CHGNet 0.3.0+D3(BJ) (machine-learned potential) predicts that ZrPbO3 (space group Amm2) (+1.5% [001] uniaxial strain, lateral dimensions fixed) has an energy relative to the unstrained cell of 1.554 meV/atom and a uniaxial stress, positive in tension of 2.097 GPa. HSE predicts that CsUAuSe3 (space group Cmcm) has a net magnetic moment of 0.33 μB per atom. GGA-PBEsol gives AlPt2Cd (space group P4/mmm) a volume of 15.5 Å³ per atom. GGA-PBEsol gives NiAs-type ScTe (space group P6_3/mmc) ([11-20] axis strained uniaxially by -2.4%) a density of states within about 0.2 eV of the Fermi level of 0.821 states/eV per atom, a mean Fermi velocity of 3.154 10⁵ m/s and a uniaxial stress, positive in tension of -1.706 GPa. WC predicts that ZrTaAg8 (space group C2/m) has a density of states within about 0.2 eV of the Fermi level of 0.439 states/eV per atom. AM05 gives PtCdBa (space group P4/nmm) (+2.4% (001) biaxial strain) a density of states within about 0.2 eV of the Fermi level of 0.289 states/eV per atom. HSE12s gives C3H7NO2Te (space group P2_12_12_1) a calculated smallest direct gap of 4.469 eV. r2SCAN+rVV10 predicts that C6Al2Cl10N2Se4 (space group P-1) has a formation energy of -0.60 eV per atom. r2SCAN+D3(BJ) predicts that CSe2 (space group Pnma) has a mean electron effective mass of 1.27 electron masses. r²SCAN gives SnSiGeO6 (space group P1) (+0.8% (010) biaxial strain) (remark: doubtful) a hole mass (harmonic mean over directions) of 4.094 m_e. GGA-PBEsol predicts that SnHgAg2S2Se2 (space group C2) has an energy relative to the Fmm2 order of -0.073 meV/atom. GGA-PBEsol gives anatase-type ZrO2 (space group I4_1/amd) a volume of 14.2 Å³ per atom. Experiment gives ZrO2 (P21/c) a volume of 11.74 Å³/atom (diffraction).